DFT results

With GGA-PBEsol, we obtain for AlCo3Ta2 [Cmmm, orthorhombic] a volume of 13.0 Å³/atom.

Calculations on Al6LaNi3Pt [Amm2, orthorhombic] with SevenNet-0 (machine-learned potential) (remark: without LO-TO splitting) yield a top optical phonon of 354 cm-1.

With LDA, we obtain for Rh2CoGe [I4/mmm] (on the lattice of Rh2CoSn) an orbital moment of the most magnetic element of 0.125 μB.

Calculations on Cd2CsH3O10S2 [C2/m, monoclinic] with GGA-PBEsol yield a mean electron mass of 0.48 m_e.

As measured, C4CoLiO4 (P-43m) at ambient pressure has a = 5.542 Å (crystal structure determination). With HSE, we obtain for C4CoLiO4 [P-43m, cubic] (at 4 GPa) a lattice constant a of 5.403 Å, a density of 1.873 g/cm³, a mean distance to the nearest neighbour of 1.279 Å, a shortest distance from Co to its first shell of neighbours of 1.706 Å, a longest distance from Co to its first shell of neighbours of 1.706 Å and a change in volume of -9.005 %.

With r²SCAN+D3(BJ), we obtain for Mo2Se6Ta [Cm, monoclinic] (-1.6% biaxial strain in the (001) plane) a density of states within about 0.2 eV of the Fermi level of 0.394 states/eV per atom, an energy relative to the unstrained cell of 7.712 meV/atom and a mean in-plane stress, positive in tension of -3.640 GPa.

Calculations on HgNa2SSe3Sn [Cm, monoclinic] with GGA-PBEsol yield a mean distance from the Na site to its 4 nearest neighbours of 2.944 Å.

Calculations on InLiZn [C2/m, monoclinic] with LDA yield a density of states within about 0.2 eV of the Fermi level of 0.218 states/eV per atom.

Calculations on Ga6O [R-3m, rhombohedral] with MACE-MPA-0 (machine-learned potential) yield a volume of 21.2 Å³/atom.

With LDA, we obtain for CMg2NSn4 [P-3m1, trigonal] (remark: doubtful: it includes the strain energy of another functional's geometry) an energy of formation of 0.35 eV/atom.

Calculations on In2LuNi [Cmcm, orthorhombic] with r²SCAN yield a lattice constant a of 4.240 Å, a lattice constant b of 10.25 Å, a lattice constant c of 7.332 Å, a density of 9.655 g/cm³, a mean distance to the nearest neighbour of 2.702 Å and a shortest distance from In to its first shell of neighbours of 2.638 Å.

Calculations on Fe3In4Mn [P4/mmm, tetragonal] with r²SCAN+rVV10 (remark: doubtful: it relaxed to a cell whose proportions differ from the given one's by over 8%) yield a volume of 17.0 Å³/atom.